Simulation summary

Crystal & Symmetry & System & experiment & Method & Result \\
\hline
Ba2BiNbO6 & P4/mmm & - & - & CHGNet 0.3.0 (machine-learned potential) & elastic constant C44 17.68 GPa; Poisson's ratio (Hill average) 0.358; longitudinal speed of sound in a polycrystal 4.914 km/s; transverse speed of sound in a polycrystal 2.309 km/s; elastic Debye temperature 304.3 K \\
rhombohedral YGa4N5 & R-3m & - & - & SevenNet-0 (machine-learned potential) & elastic constant C44 72.98 GPa; Poisson's ratio (Hill average) 0.356; longitudinal speed of sound in a polycrystal 6.929 km/s; transverse speed of sound in a polycrystal 3.272 km/s; elastic Debye temperature 495.8 K \\
trigonal ZrTa5C6 & P-3m1 & - & - & PET-OMAD-S (machine-learned potential) & elastic constant C44 210.4 GPa \\
tetragonal MgHg4S5 & I-4m2 & - & - & DFT (PBEsol) & elastic constant C44 24.35 GPa; Poisson's ratio (Hill average) 0.376; longitudinal speed of sound in a polycrystal 3.501 km/s; transverse speed of sound in a polycrystal 1.559 km/s; elastic Debye temperature 179.4 K \\
ScGaN2 & P4/mmm & at 6 GPa & - & DFT (PBE) & elastic constant C44 154.1 GPa \\
In2AlSb2As & P3m1 & - & - & PET-OMat-S (machine-learned potential) & elastic constant C44 19.47 GPa; Poisson's ratio (Hill average) 0.288; Vickers hardness (empirical estimate) 3.281 GPa; longitudinal speed of sound in a polycrystal 3.830 km/s; transverse speed of sound in a polycrystal 2.090 km/s; elastic Debye temperature 218.6 K \\
fcc Rh & - & - & C44 = 184.1 GPa (single crystal, 300 K) & revPBE & elastic constant C44 177.4 GPa \\
purple plague (AuAl2) & Fm-3m & - & - & DFT (PBEsol) & elastic constant C44 53.13 GPa; Drude plasma energy (mean over directions) 7.665 eV; resistivity times mean free path, ρλ (mean over directions) 10.04 10⁻¹⁶ Ω m²; Poisson's ratio (Hill average) 0.338; longitudinal speed of sound in a polycrystal 4.712 km/s; transverse speed of sound in a polycrystal 2.332 km/s \\
rhombohedral Hf2Zr2CN3 & R-3m & - & - & PET-OMat-S (machine-learned potential) & elastic constant C44 160.3 GPa; Poisson's ratio (Hill average) 0.241; longitudinal speed of sound in a polycrystal 6.474 km/s; transverse speed of sound in a polycrystal 3.780 km/s; elastic Debye temperature 542.9 K \\
trigonal K3NaHg8 & P3m1 & - & - & PET-OMat-S (machine-learned potential) & elastic constant C44 5.26 GPa \\
trigonal LuScF6 & P-3m1 & - & - & SevenNet-l3i5+D3(BJ) (machine-learned potential) & elastic constant C44 32.21 GPa \\
tetragonal Ag4FCl3 & P4/mmm & - & - & SevenNet-0 (machine-learned potential) & elastic constant C44 2.98 GPa; Poisson's ratio (Hill average) 0.442; longitudinal speed of sound in a polycrystal 2.678 km/s; transverse speed of sound in a polycrystal 0.865 km/s; elastic Debye temperature 106.4 K \\